[GGA-PBEsol] rhombohedral MnNiTi2O6 (#146), under +3.38% shear between [11-20] and [0001]: largest local magnetic moment (spin contribution) = 4.096 Bohr magnetons
[GGA-PBE] Mn2Al8Ge (P21/c): calculated lowest unoccupied minus highest occupied band energy on the Brillouin-zone sampling grid (can exceed the band gap, 0 if smaller than 0.1 eV) = 0.00 eV
[PET-OMAD-S (machine-learned potential)] rhombohedral Sc3GaO6 (#146): V/N = 11 A^3/atom
[rigid-ion Morse (force field)] orthorhombic ordered Ba0.5Sr0.5TiO3 (#38) (remark: doubtful): lowest zone-center optical phonon frequency (negative if imaginary) = 117.6 cm^-1
[r²SCAN] TlAlPAs (Pmm2): V/N = 25 A^3/atom
[GGA-PBE] L12 PtNi3 (Pm-3m), on the lattice of MnNi3: K_0 = 291 GPa
[GGA-PBEsol] tetragonal barium titanate (#99), (100)-plane biaxial strain: -0.75% (remark: without LO-TO splitting): highest phonon wavenumber at q = 0 (without LO–TO splitting) = 508 cm^-1; vs measured: unstrained BaTiO3 (P4mm): highest zone-centre phonon 515 cm⁻¹ (single crystal, Raman)
[DFT-LDA] fcc titanium: V/N = 16 A^3/atom; vs measured: Ti (P63/mmc): volume 17.64 Å³/atom (diffraction)
[GGA-PBEsol] PbFCl-type CaFCl, under 10 GPa: relative change in volume ΔV/V_0 = -11.48 %
[GGA-PBE] monoclinic Al3As2PO12 (#5), ε = +1.6% along [001], all other strain components zero: calculated bandgap = 4.0 eV
[GGA-PBE] orthorhombic ordered In0.75Ga0.25P0.25Sb0.75 (#25), ε_[001] = +3.6%, uniaxial: uniaxial normal stress (compression negative) = 1.596 GPa
[r2SCAN+rVV10] orthorhombic Be3MgO4 (#38) (remark: doubtful: it includes the strain energy of another functional's geometry): E_form = -2.8 eV atom⁻¹
[PET-OMat-S (machine-learned potential)] tetragonal MnFe2Ni9 (#123): C44 = 134.0 GPa
[MACE-MPA-0 (machine-learned potential)] monoclinic Fe6ZnGe (#10): K_0 = 148 GPa
[GGA-PBEsol] tetragonal PbVGe2 (#115), with the lattice vectors of PbSiGe2: electronic density of states near the Fermi level (within about 0.2 eV) = 0.760 states/eV per atom, average band velocity magnitude at E_F = 3.027 10⁵ m/s, spin polarisation of the electronic states near the Fermi level = 42.15 %, largest local magnetic moment (spin contribution) = 0.638 Bohr magnetons
[DFT-LDA] monoclinic YLuSi2O7 (#5): CBM effective mass = 0.49 m_e
[SevenNet-l3i5 (machine-learned potential)] rhombohedral CaZn3O4 (#160), ε_[11-20] = -1.2%, uniaxial: strain energy = 0.529 meV atom⁻¹, uniaxial normal stress (compression negative) = -1.081 GPa
[GGA-PBEsol] alpha-quartz silica, ε_[0001] = +2%, uniaxial (remark: doubtful): reciprocal of the direction-averaged inverse hole effective mass = 3.490 m_e
[PET-OMat-S (machine-learned potential)] Li2CoRhO4 (C2/m), -0.5% biaxial strain in the (100) plane: V/N = 9 A^3/atom
[r2SCAN+rVV10] GeBi3SbTe7 (P3m1): a = 4.339 Å, c-axis lattice parameter = 24.39 Å, theoretical density = 7.158 g cm⁻³, ⟨d_NN⟩ = 3.049 Å, minimum first-shell distance around Te = 2.997 Å, longest Te–neighbour distance in the first coordination sphere = 3.264 Å
[GGA-PBEsol] tetragonal ordered W0.5Mo0.5S3 (#123): E_form = 0.0 eV atom⁻¹
[r²SCAN] orthorhombic W3Nb5 (#35): theoretical density = 12.33 g cm⁻³, ⟨d_NN⟩ = 2.770 Å, a = 3.236 Å, length of lattice vector b = 4.574 Å, c-axis lattice parameter = 18.49 Å, average distance from the Nb site to its 8 nearest neighbors = 2.829 Å
[GGA-PBEsol] In5SbSe9, two-dimensional structure, with the lattice vectors of Bi5SbSe9: CBM effective mass = 0.36 m_e
[GGA-PBE] rhombohedral CdRuPSb (#160): V/N = 24 A^3/atom
[HSE06@PBE] trigonal ordered In0.5Al0.5N (#156): calculated E_g^dir = 2.075 eV; vs measured: In0.5Al0.5N (alloy, wurtzite, P63mc): optical gap 2.56 eV (film, sputtered on sapphire, degenerate n-type 10^20-10^21 cm-3, Burstein-Moss shifted)
[PBE+U] orthorhombic Lu3NiO6 (#36): net magnetic moment μ = 0.3 μB/atom
[MACE-MPA-0 (machine-learned potential)] rhombohedral Zr2Nb2MoC5 (#166), (11-20)-plane biaxial strain: -1.5%: V/N = 12 A^3/atom
[GGA-PBE] orthorhombic CrCo2BSi (#63): net magnetic moment μ = 0.0 μB/atom
[MACE-MPA-0 (machine-learned potential)] In2CS (P3m1), +1% biaxial strain in the (0001) plane (remark: without LO-TO splitting): highest phonon wavenumber at q = 0 (without LO–TO splitting) = 440 cm^-1
[PW91] Ga2SeS, sheet (remark: doubtful): reciprocal of the direction-averaged inverse hole effective mass = 2.230 m_e
[optB88-vdW] hexagonal AgZn3 (#187), +3.6% biaxial (0001) strain at constant perpendicular cell length (remark: doubtful): electronic density of states near the Fermi level (within about 0.2 eV) = 0.253 states/eV per atom, average band velocity magnitude at E_F = 11.19 10⁵ m/s, strain energy = 18.16 meV atom⁻¹
[SCAN] orthorhombic NbNi3 (#59): V/N = 12 A^3/atom; vs measured: volume 12.44 Å³/atom (diffraction)